Calculated properties

Q: What does rVV10 give for rhombohedral SnBi<sub>2</sub>Se<sub>2</sub>Te<sub>2</sub> (R3m, no. 160) ((0001) plane strained biaxially by +1.6%)?
A: The strain component in the direction normal to (0001) is -1.833 %.

Q: What does HSE06+D3(BJ) give for rhombohedral Na<sub>2</sub>IrNi (R3m, no. 160)?
A: The formation energy is 0.44 eV atom⁻¹.

Q: What does DFT (r2SCAN) give for Hf3MoSi2 (Cmmm)?
A: The formation energy is -0.48 eV atom⁻¹.

Q: What does SCAN+rVV10 give for cubic germanium diphosphide (Pa-3, no. 205) (remark: doubtful: it includes the strain energy of another functional's geometry)?
A: The formation energy is 0.08 eV atom⁻¹.

Task: estimate the MS-B86bl result for tetragonal TaRu<sub>3</sub>Al<sub>2</sub> (P4/mmm, no. 123).
Answer: atomic volume 14.2 Å³/atom

Task: estimate the PET-OMAD-S (machine-learned potential) result for monoclinic Cs<sub>3</sub>Bi<sub>3</sub>SeS<sub>5</sub> (Cm, no. 8).
Answer: formation energy -0.81 eV atom⁻¹

Q: What does DFT-PBEsol give for tetragonal Hf<sub>2</sub>Ge (I4/mcm, no. 140) (+1.5% [100] uniaxial strain)?
A: The calculated band gap is 0.00 eV.
In experiments on unstrained Hf2Ge (I4/mcm), the band gap is 0 eV (metallic, no gap).

Task: estimate the hybrid DFT (HSE06) result for tetragonal La<sub>4</sub>Au<sub>3</sub>Zn (P4/mmm, no. 123) (at 8 GPa).
Answer: atomic volume 24.4 Å³/atom

Task: estimate the LDA+U result for tetragonal vanadium disulfide (P4<sub>2</sub>/mnm, no. 136).
Answer: average DOS within approximately ±0.2 eV of the Fermi level 0.789 states/eV per atom

Q: What does PBEsol+DMFT give for hexagonal V<sub>5</sub>MoN<sub>6</sub> (P-62m, no. 189)?
A: The highest long-lived on-site d-electron moment in the paramagnetic (PM) phase is 0.074 μ_B, the largest instantaneous d-shell moment m<sub>inst</sub> is 1.670 μ_B and the quasiparticle mass renormalization is 1.219.

Task: estimate the PET-MAD-S 1.6+D3(BJ) (machine-learned potential) result for orthorhombic Al<sub>4</sub>P<sub>2</sub>AsSb (Pmm2, no. 25).
Answer: atomic volume 22.8 Å³/atom

Task: estimate the DFT (r2SCAN) result for rhombohedral Mo<sub>2</sub>AlC (R-3m, no. 166).
Answer: crystal density 7.173 g cm⁻³, average nearest-neighbor distance 2.291 Å, cell parameter a 2.975 Å, cell length c 20.92 Å and average distance from the Mo site to its 3 nearest neighbors 2.107 Å

Task: estimate the DFT (r2SCAN) result for tetragonal BeZn<sub>2</sub>CdSe<sub>4</sub> (P-42m, no. 111) (remark: without LO-TO splitting).
Answer: maximum zone-center phonon frequency (no LO-TO splitting) 430 cm⁻¹

Task: estimate the DFT (r2SCAN) result for rhombohedral NaZr<sub>2</sub>SbTe<sub>2</sub> (R-3m, no. 166) (remark: without LO-TO splitting).
Answer: maximum zone-center phonon frequency (no LO-TO splitting) 211 cm⁻¹

Task: estimate the hybrid DFT (HSE06) result for SC16 gallium arsenide (+3% [001] uniaxial strain).
Answer: atomic volume 21.5 Å³/atom
Experiment gives unstrained GaAs (F-43m) a volume of 22.59 Å³/atom (diffraction).

Q: What does DFT-PBEsol give for orthorhombic ordered AlP<sub>0.5</sub>As<sub>0.5</sub> (Pmc2<sub>1</sub>, no. 26) (+0.5% [100] uniaxial strain)?
A: The strain energy is 0.179 meV atom⁻¹ and the stress along the uniaxial loading direction (positive for tension) is 0.563 GPa.

Task: estimate the DFT (r2SCAN) result for rhombohedral Ca<sub>4</sub>As<sub>2</sub>BrI (R-3m, no. 166) (lattice fixed to that of Sr<sub>4</sub>As<sub>2</sub>BrI).
Answer: mean clamped-ion dielectric constant 5.061, long-wavelength refractive index n<sub>∞</sub> averaged over polarisation directions 2.250 and optical birefringence (extraordinary minus ordinary) -0.169

Q: What does DFT-PBEsol give for tetragonal MgFePt<sub>2</sub> (P4/mmm, no. 123) (remark: without LO-TO splitting)?
A: The maximum zone-center phonon frequency (no LO-TO splitting) is 307 cm⁻¹.

Task: estimate the HISS result for monoclinic Nb<sub>3</sub>Mo<sub>2</sub>WB<sub>6</sub> (C2, no. 5).
Answer: calculated band gap 0.00 eV

Task: estimate the DFT-PBEsol result for cubic IrAgCuAl (F-43m, no. 216).
Answer: elastic tensor component C<sub>44</sub> 106.8 GPa and Poisson's ratio (Hill) 0.414

Task: estimate the DFT-PBEsol result for cubic Ta<sub>2</sub>WTi (Fm-3m, no. 225).
Answer: λ<sub>e</sub>-ph 0.956 and electron mean free path λ (300 K) 2.600 nm

Task: estimate the DFT (r2SCAN) result for alpha-AgGaO2 (R-3m).
Answer: median optical transition energy 5.461 eV

Q: What does hybrid DFT (HSE06) give for LaIrCu (Imma) (remark: without LO-TO splitting)?
A: The maximum zone-center phonon frequency (no LO-TO splitting) is 245 cm⁻¹.

Q: What does DFT (r2SCAN) give for monoclinic Cd<sub>3</sub>ZnHgSe<sub>3</sub>Te<sub>2</sub> (Cm, no. 8)?
A: The atomic volume is 29.9 Å³/atom.

Q: What does hybrid DFT (HSE06) give for Mg2CdZn3O6 (P3m1)?
A: The cell parameter a is 3.052 Å, the cell length c is 15.05 Å, the crystal density is 6.195 g cm⁻³ and the average nearest-neighbor distance is 2.143 Å.

Task: estimate the DFT (r2SCAN) result for WRu2Cu (Ama2).
Answer: atomic volume 13.6 Å³/atom

Task: estimate the DFT (r2SCAN) result for CaMn2P2 (P-3m1) (-0.75% uniaxial strain along [0001]).
Answer: lowest optical phonon frequency at Γ (imaginary shown as negative) 134.0 cm⁻¹

Q: What does DFT-PBEsol give for tetragonal CaHN (I4mm, no. 107) (remark: doubtful: two programs disagree under PBEsol)?
A: The optical birefringence (extraordinary minus ordinary) is -0.045.

Task: estimate the DFT (LDA) result for trigonal lithium thioindate (P3m1, no. 156) (remark: doubtful).
Answer: hole effective mass (harmonic mean over directions) 0.627 m_0

Task: estimate the DFT-PBEsol result for orthorhombic sodium metaborate (Cmc2<sub>1</sub>, no. 36) (-3% [010] uniaxial strain) (remark: without LO-TO splitting).
Answer: maximum zone-center phonon frequency (no LO-TO splitting) 1446 cm⁻¹

Q: What does SevenNet-0 (machine-learned potential) give for cubic AuPd<sub>2</sub> (Fm-3m, no. 225)?
A: The frequency of the highest optical mode at Γ in the computed cell is 163.0 cm⁻¹.

Q: What does DFT (r2SCAN) give for monoclinic CsK<sub>2</sub>RbAu<sub>2</sub>P<sub>2</sub> (Pm, no. 6) ((001) plane strained biaxially by -1%) (remark: without LO-TO splitting)?
A: The maximum zone-center phonon frequency (no LO-TO splitting) is 309 cm⁻¹.